Computed values

PtSnTiSe6 (P312), under 6 GPa pressure
functional: r2SCAN0
theoretical band gap: 1.00 eV

WZ InAs, uniaxial strain ∥ [0001]: -0.8%
functional: HSE
theoretical band gap: 0.49 eV
measured: InAs (wurtzite, P63mc): band gap = 0.48 eV (nanostructure, 10 K, polarized photocurrent spectroscopy)

Ni5SiAs (P4/mmm), uniaxial strain ∥ [001]: -0.5%
functional: HSE
theoretical band gap: 0.00 eV

Cs2LaBiTe4 (P2/m)
functional: mTASK
theoretical band gap: 2.46 eV

Sn5InNi2Sr2 (Amm2)
functional: HSEsol
theoretical band gap: 0.00 eV

PoO2 (Fm-3m), under biaxial strain of +3% in the (001) plane, other dimensions fixed
functional: HISS+SOC
theoretical band gap: 2.15 eV

GaNiTa (I4mm)
functional: r²SCAN
theoretical band gap: 0.00 eV

WPbF6 (P312)
functional: r²SCAN
theoretical band gap: 0.00 eV

Ga2Al3Sb2As3 (Cm), under biaxial strain of +1% in the (001) plane, other dimensions fixed
functional: r²SCAN
theoretical band gap: 1.18 eV

SrBaGe2O6 (Fm-3m)
functional: HISS
theoretical band gap: 2.52 eV

InCuMg2Se4 (I-42m)
functional: evGW@r2SCAN
theoretical band gap: 1.75 eV

Sn2Cu2Co (P3m1), under 16 GPa pressure
functional: HSE
theoretical band gap: 0.00 eV

GaBP2 (P-4m2), biaxial ε_∥ = -1.2%, (110) plane
functional: PBE0
theoretical band gap: 1.67 eV

ordered Mg0.25Zn0.75Te (P-43m)
functional: r²SCAN
theoretical band gap: 1.89 eV
measured: Mg0.25Zn0.75Te (alloy, F-43m): band gap = 2.4 eV (UV-vis-NIR transmittance)

ZnBeGe2N4 (I-4)
functional: GGA-PBEsol
theoretical band gap: 2.38 eV

Mo2HfN (Cmmm), in the HfTi2N lattice
functional: HSE
theoretical band gap: 0.00 eV

ordered Sn0.5Si0.5O2 (C2221)
functional: TASK
theoretical band gap: 5.02 eV

BiIn2Pt4Ti4Sb (I-4), uniaxial strain ∥ [110]: +4.5%
functional: r2SCAN+D3(BJ)-ATM
theoretical band gap: 0.75 eV

BeAg2I4 (I-42m)
functional: rSCAN
theoretical band gap: 2.91 eV

AgAlSe2 (P-4m2)
functional: RS-DDH
theoretical band gap: 1.78 eV
measured: AgAlSe2 (chalcopyrite, I-42d): band gap = 2.55 eV

PtPd3 (I4/mmm)
functional: r2SCAN+SOC
theoretical band gap: 0.00 eV

Zn4HgS2Te3 (R3m)
functional: r²SCAN
theoretical band gap: 0.00 eV

312 MAX phase Ti3C2Ge, biaxial ε_∥ = +1.6%, (0001) plane
functional: r²SCAN
theoretical band gap: 0.00 eV
measured: unstrained Ti3C2Ge (MAX phase, P63/mmc): band gap = 0 eV (a metal, no gap)

TiTaW4 (Cmmm)
functional: HSE
theoretical band gap: 0.00 eV

TiCr2 (Fd-3m), +2.25% shear strain between [001] and [110]
functional: GGA-PBEsol
theoretical band gap: 0.00 eV

Ti3ScN4 (Pm-3m)
functional: PBEsol+DMFT
theoretical band gap: 0.00 eV

PbGa2Br6 (R3), biaxial ε_∥ = -1.5%, (0001) plane
functional: r2SCANh
theoretical band gap: 3.56 eV

Ge3In2S6 (R3m), in the Ge3Bi2S6 lattice
functional: HSE
theoretical band gap: 0.00 eV

MoHgO4 (C2/c), biaxial ε_∥ = -2.4%, (100) plane
functional: vdW-DF3-opt1
theoretical band gap: 1.95 eV

Pd5CuTi2 (I4/mmm), biaxial ε_∥ = -2.4%, (001) plane
functional: HSEsol
theoretical band gap: 0.00 eV

Mg4HgZnO6 (C2/m)
functional: GGA-PBEsol
theoretical band gap: 1.46 eV

Zr2LaBaO6 (P4/mmm), in the BaLaTi2O6 lattice
functional: HSE
theoretical band gap: 0.00 eV